According to MACE-MPA-0 (machine-learned potential), SrPbTi2O6 (strontium lead titanium oxide) in No. 107 (-2.25% [001] uniaxial strain) has a volume per atom of 12.6 Å³ per atom.
According to MACE-MPA-0 (machine-learned potential), hafnium oxide in No. 29 (P = 10 GPa) has a volume per atom of 10.8 Å³ per atom. Experiment gives HfO2 (P21/c) at ambient pressure a volume of 11.53 Å³/atom (diffraction).
At the PET-OMat-S (machine-learned potential) level, Ba2ZrTiO6 in Fm-3m (+1% biaxial strain in the (001) plane) shows a volume per atom of 14.3 Å³ per atom.
According to MACE-MPA-0 (machine-learned potential), V2W2CN3 in No. 25 (+2% equibiaxial strain in (001)) has a volume per atom of 9.7 Å³ per atom.
At the PBE level, ordered InP0.5As0.5 in No. 8 (-2% [100] uniaxial strain) shows a volume per atom of 27.8 Å³ per atom.
According to PBEsol, MoSiC2 in No. 186 has a volume per atom of 11.5 Å³ per atom.
According to LDA, intermetallic TiMo in No. 221 has a volume per atom of 14.9 Å³ per atom.
At the PBE level, Sn2ZnS3 (tin zinc sulfide) in No. 164 shows a volume per atom of 22.0 Å³ per atom.
At the PET-OMat-S (machine-learned potential) level, KTi2TaO6 (potassium titanium tantalum oxide) in No. 99 (P = 15 GPa) (remark: not the ground state) shows a volume per atom of 11.7 Å³ per atom.
According to PBEsol, beta-silver iodide has a volume per atom of 33.5 Å³ per atom. Experiment gives it a volume of 34.03 Å³/atom (diffraction).
According to PBE, Hf5CN4 in R-3m has a volume per atom of 11.8 Å³ per atom.
According to MACE-MPA-0 (machine-learned potential), potassium hexafluoroiridate(IV) in No. 164 has a volume per atom of 16.3 Å³ per atom. In the lab, it shows a volume of 15.00 Å³/atom (diffraction).
At the PET-OMat-S (machine-learned potential) level, intermetallic MnAuZn2 in No. 123 shows a volume per atom of 14.9 Å³ per atom.
According to LDA, IrPdGeSi in No. 6 (-2.4% equibiaxial strain in (100)) has a volume per atom of 14.3 Å³ per atom.
At the LDA level, Sr2InTaO6 (strontium indium tantalum oxide) in No. 225 shows a volume per atom of 13.2 Å³ per atom. As measured, Sr2InTaO6 (Fm-3m) has a volume of 13.84 Å³/atom (diffraction).
According to rev-vdW-DF2, Al2B3N4P in No. 8 has a volume per atom of 11.1 Å³ per atom.
At the GFN1-xTB (tight binding) level, GeSi2 in No. 12 shows a volume per atom of 22.8 Å³ per atom.
At the MACE-MPA-0 (machine-learned potential) level, AuCuMn2Sb2 (gold copper manganese antimonide) in No. 8 (-0.5% [001] uniaxial strain) shows a volume per atom of 20.8 Å³ per atom.
At the PBE level, WCrSb2 (tungsten chromium antimonide) in No. 187 (remark: not the ground state) shows a volume per atom of 19.7 Å³ per atom.
At the PBE level, β-platinum dioxide (+1.2% equibiaxial strain in (001)) shows a volume per atom of 11.3 Å³ per atom.
According to PBE, Li3AlAs2Mo2O14 in No. 2 (+2.4% [001] uniaxial strain) has a volume per atom of 11.8 Å³ per atom. Measurements on unstrained Li3AlAs2Mo2O14 (P-1) find a volume of 11.31 Å³/atom (298 K, diffraction).
At the PBE level, Ta2O5 in Cmmm (+4.5% uniaxial strain along [001]) shows a volume per atom of 14.7 Å³ per atom. Measurements on unstrained Ta2O5 (Pmmm) find a volume of 12.73 Å³/atom (diffraction).
According to PBE, rock-salt TiC in Fm-3m has a volume per atom of 10.2 Å³ per atom. Experimentally, it has a volume of 10.13 Å³/atom (diffraction).
At the PBE level, TaVO5 (tantalum vanadium oxide) in No. 129 shows a volume per atom of 13.4 Å³ per atom. As measured, TaVO5 (Pnma) has a volume of 16.19 Å³/atom (diffraction).
At the PET-MAD-S 1.6 (machine-learned potential) level, ordered ZrSi0.875Ge0.125 in No. 12 shows a volume per atom of 18.6 Å³ per atom.
According to PBE, CdCuSSe in No. 25 has a volume per atom of 23.3 Å³ per atom.
At the PBEsol level, intermetallic PtAgCuNi in No. 47 shows a volume per atom of 13.3 Å³ per atom.
At the SevenNet-0 (machine-learned potential) level, TiBiAl2O6 in R3 shows a volume per atom of 10.7 Å³ per atom.
At the PET-OMAD-S (machine-learned potential) level, InAl2 in I4/mmm (at 4 GPa) shows a volume per atom of 18.3 Å³ per atom.
According to rigid-ion Morse (force field), cubic perovskite barium titanate (+2% [001] uniaxial strain) has a volume per atom of 12.9 Å³ per atom. Measurements on unstrained BaTiO3 (Pm-3m) find a volume of 12.89 Å³/atom (diffraction).
According to RPBE, Si2GeO6 in No. 5 has a volume per atom of 13.7 Å³ per atom.
At the PBEsol level, Co3O4 in Fd-3m shows a volume per atom of 9.1 Å³ per atom. As measured, it has a volume of 9.43 Å³/atom (296 K, diffraction).